{"compound": "EuCa₃Zn₂", "space_group": "P4mm, #99", "method": "PET-OMat-S (machine-learned potential)", "arithmetic mean of the Voigt and Reuss shear moduli [GPa]": 16.37, "Hill-averaged Young's modulus [GPa]": 39.53, "elastic constant C11 [GPa]": 45.64, "elastic constant C12 [GPa]": 11.29, "elastic constant C13 [GPa]": 13.63, "elastic constant C33 [GPa]": 35.11}
{"compound": "CsRbLi2Hg2Se4", "space_group": "Cmm2", "method": "r2SCAN+D3(BJ)-ATM", "average ε∞": 4.481, "isotropically averaged refractive index n(λ → ∞)": 2.117}
{"compound": "BaSrMgSb₂", "space_group": "Cmc2₁, #36", "method": "MACE-MPA-0 (machine-learned potential)", "arithmetic mean of the Voigt and Reuss shear moduli [GPa]": 17.11, "Hill-averaged Young's modulus [GPa]": 42.32, "ν (Hill average)": 0.237, "longitudinal sound velocity vl (polycrystalline) [km s⁻¹]": 3.297, "aggregate shear-wave velocity VS [km s⁻¹]": 1.936, "elastic-constant Debye temperature TD [K]": 193.8}
{"compound": "HfTa2Al4", "space_group": "I4/mmm", "method": "HSE06", "remark": "doubtful: the average over energy may be far from the value at the Fermi level itself, and can even change the other way", "density of electronic states g(E) within roughly 0.2 eV on either side of the Fermi level [states/eV per atom]": 0.227}
{"compound": "Sn₆STe₅", "space_group": "P-3m1, #164", "method": "SG4", "theoretical bandgap energy [eV]": 0.00}
{"compound": "BeCdSSe", "space_group": "Pmm2, #25", "method": "r2SCAN", "theoretical smallest direct gap [eV]": 2.034}
{"compound": "Nb₂Pt", "space_group": "I4/mcm, #140", "system": "+1.6% (001) biaxial strain", "method": "PBEsol", "density of electronic states g(E) within roughly 0.2 eV on either side of the Fermi level [states/eV per atom]": 0.948, "energy relative to the unstrained structure [meV/atom]": 12.01, "direction-averaged in-plane stress σip (positive for tension) [GPa]": 6.837}
{"compound": "SrO (strontium oxide)", "space_group": "P6₃/mmc, #194", "system": "fixed BaO cell", "method": "r2SCAN", "remark": "without LO-TO splitting", "highest optical phonon frequency at Γ [cm⁻¹]": 266, "measured": "unstrained SrO (Fm-3m): highest zone-centre phonon 227 cm⁻¹ (infrared dielectric response)"}
{"compound": "Ba₄SbBiO", "space_group": "I4mm, #107", "method": "PBEsol", "hole effective mass (harmonic mean over directions) [m_e]": 0.192, "arithmetic mean of the Voigt and Reuss shear moduli [GPa]": 19.18, "Hill-averaged Young's modulus [GPa]": 48.44, "elastic constant C11 [GPa]": 64.05, "elastic constant C12 [GPa]": 22.94}
{"compound": "TaAu₅", "space_group": "C2/m, #12", "system": "under 9 GPa pressure", "method": "r2SCAN", "unit-cell parameter a [Å]": 12.19, "unit-cell edge length b [Å]": 2.842, "lattice constant c [Å]": 5.991, "crystallographic density Dx [g/cm3]": 19.25, "average nearest-neighbor distance [Å]": 2.814, "minimum distance from Au to its nearest neighbors [Å]": 2.800}
{"compound": "ScZrGa", "space_group": "I4mm", "method": "r2SCAN", "lowest zone-center optical phonon frequency (negative if imaginary) [cm⁻¹]": 148.3}
{"compound": "NaRb₂TlBr₆", "space_group": "R-3, #148", "system": "fixed NaRb₂TlCl₆ cell", "method": "HSE06", "theoretical smallest direct gap [eV]": 2.578}
{"compound": "Pd₅Al₃", "space_group": "Cmmm, #65", "method": "rMS-RPBEl", "density of electronic states g(E) within roughly 0.2 eV on either side of the Fermi level [states/eV per atom]": 0.339}
{"compound": "Cr₂Ir₅Au", "space_group": "I4/mmm, #139", "method": "MACE-MPA-0 (machine-learned potential)", "average volume per atom [Å3/atom]": 14.4}
{"compound": "Cs₂CaCd₂S₄", "space_group": "C2/m, #12", "method": "PET-MAD-S 1.6 (machine-learned potential)", "average volume per atom [Å3/atom]": 29.2}
{"compound": "TiPd2Zn", "space_group": "I4/mmm", "method": "PBEsol", "average volume per atom [Å3/atom]": 14.3}